Simulation summary

Formula, Symmetry, Case, experiment, Functional, Result
tetragonal Ru3Nb, I4/mmm, -, -, r2SCAN+rVV10, density of states within about 0.2 eV of the Fermi energy 1.000 states/eV per atom; average band velocity magnitude at E_F 4.652 10⁵ m/s
Sc3Zn4Si2, P-62m, -, -, r2SCAN+SOC, density of states within about 0.2 eV of the Fermi energy 0.343 states/eV per atom
tetragonal WNb7, I4/mmm, -, -, DFT (PBEsol), density of states within about 0.2 eV of the Fermi energy 1.261 states/eV per atom; arithmetic mean of the Voigt and Reuss shear moduli 36.21 GPa; VRH-averaged elastic modulus E 102.3 GPa; C11 236.6 GPa; C12 200.1 GPa; C13 152.5 GPa
tetragonal Co3Ti5, P4/mmm, -, -, DFT-LDA, density of states within about 0.2 eV of the Fermi energy 1.016 states/eV per atom
orthorhombic GaB2N2Sb, Fmm2, -, -, TASK, density of states within about 0.2 eV of the Fermi energy 0.154 states/eV per atom
hexagonal PdCaAs, P-6m2, -, -, HSE06 hybrid DFT, density of states within about 0.2 eV of the Fermi energy 0.342 states/eV per atom; average band velocity magnitude at E_F 8.385 10⁵ m/s
cubic ScFeLa2Se6, Fm-3m, at 3 GPa, -, DFT (PBEsol), density of states within about 0.2 eV of the Fermi energy 0.565 states/eV per atom; spin polarization ratio near the Fermi energy -81.16 %; max. atomic spin moment m_s 0.855 Bohr magnetons
ScPtAgAl, F-43m, on the lattice of ScPtCuAl, -, r2SCAN meta-GGA, density of states within about 0.2 eV of the Fermi energy 0.410 states/eV per atom; average band velocity magnitude at E_F 6.159 10⁵ m/s; arithmetic mean of the Voigt and Reuss shear moduli 49.54 GPa; VRH-averaged elastic modulus E 137.2 GPa; C11 233.4 GPa; C12 180.9 GPa
orthorhombic cupric oxide, Cmce, +0.5% strain applied along the [100] axis, -, DFT (PBEsol), density of states within about 0.2 eV of the Fermi energy 0.767 states/eV per atom; energy difference ΔE with respect to the unstrained lattice 0.211 meV per atom; σ_uniaxial (tensile > 0) 0.999 GPa
tetragonal In3B2P5, P4/mmm, -, -, DFT (PBEsol), density of states within about 0.2 eV of the Fermi energy 0.343 states/eV per atom
PdS2, Pnnm, +3.6% biaxial strain in the (100) plane, -, DFT (PBEsol), density of states within about 0.2 eV of the Fermi energy 0.574 states/eV per atom; energy difference ΔE with respect to the unstrained lattice 17.55 meV per atom; mean in-plane normal stress in the tension-positive convention 4.417 GPa
alpha-MoB2, P6/mmm, -1% uniaxial strain along [1-100], -, v2-sregTM, density of states within about 0.2 eV of the Fermi energy 0.498 states/eV per atom; average band velocity magnitude at E_F 6.438 10⁵ m/s
Co5WSi4, P4/mmm, -, -, r2SCAN+rVV10, density of states within about 0.2 eV of the Fermi energy 0.277 states/eV per atom; spin polarization ratio near the Fermi energy 50.71 %; max. atomic spin moment m_s 0.917 Bohr magnetons
tetragonal PdIrScB2, I-4m2, -, -, HSE06 hybrid DFT, density of states within about 0.2 eV of the Fermi energy 0.236 states/eV per atom; arithmetic mean of the Voigt and Reuss shear moduli 136.9 GPa; VRH-averaged elastic modulus E 344.0 GPa; C11 384.2 GPa; C12 202.5 GPa; C13 138.3 GPa
hexagonal scandium monosulfide, P63/mmc, -, -, r2SCAN+rVV10, density of states within about 0.2 eV of the Fermi energy 0.530 states/eV per atom; average band velocity magnitude at E_F 4.400 10⁵ m/s; arithmetic mean of the Voigt and Reuss shear moduli 70.59 GPa; VRH-averaged elastic modulus E 173.8 GPa; C11 175.8 GPa; C12 52.46 GPa
A15 Nb3Si, -, +0.8% strain applied along the [001] axis, -, r2SCAN meta-GGA, density of states within about 0.2 eV of the Fermi energy 1.265 states/eV per atom; energy difference ΔE with respect to the unstrained lattice 0.375 meV per atom; σ_uniaxial (tensile > 0) 1.348 GPa
cubic CoRhMnGe, F-43m, -, -, r2SCAN meta-GGA, density of states within about 0.2 eV of the Fermi energy 0.267 states/eV per atom; average band velocity magnitude at E_F 6.577 10⁵ m/s; spin polarization ratio near the Fermi energy 71.83 %; arithmetic mean of the Voigt and Reuss shear moduli 80.62 GPa; VRH-averaged elastic modulus E 212.8 GPa; C11 265.3 GPa
tetragonal Al5CuPtAg, P4mm, +1.5% strain applied along the [001] axis, -, WC, density of states within about 0.2 eV of the Fermi energy 0.294 states/eV per atom
monoclinic InScCS, P2/m, +0.5% strain applied along the [001] axis, -, r2SCAN meta-GGA, density of states within about 0.2 eV of the Fermi energy 0.117 states/eV per atom; energy difference ΔE with respect to the unstrained lattice 0.250 meV per atom; σ_uniaxial (tensile > 0) 0.903 GPa
tetragonal Al4Ag2PtIr, P4mm, -, -, vdW-DF-cx, density of states within about 0.2 eV of the Fermi energy 0.301 states/eV per atom
hexagonal yttrium disilicide, P6/mmm, sheared by +2.25% between the [1-100] and [11-20] axes, -, rSCAN, density of states within about 0.2 eV of the Fermi energy 0.543 states/eV per atom; average band velocity magnitude at E_F 7.383 10⁵ m/s
orthorhombic AlCu6Ti, Pmm2, -, -, PBEsol+SOC, density of states within about 0.2 eV of the Fermi energy 0.470 states/eV per atom
Heusler NbCo2Al, Fm-3m, at 2 GPa, NbCo2Al (Fm-3m) at ambient pressure: ordered moment = 0.67 μB (for Co), DFT-LDA, density of states within about 0.2 eV of the Fermi energy 0.717 states/eV per atom; average band velocity magnitude at E_F 2.307 10⁵ m/s; spin polarization ratio near the Fermi energy 3.04 %; max. atomic spin moment m_s 0.815 Bohr magnetons
V2CoGa, Immm, -, -, DFT (PBEsol), density of states within about 0.2 eV of the Fermi energy 0.878 states/eV per atom; average band velocity magnitude at E_F 2.579 10⁵ m/s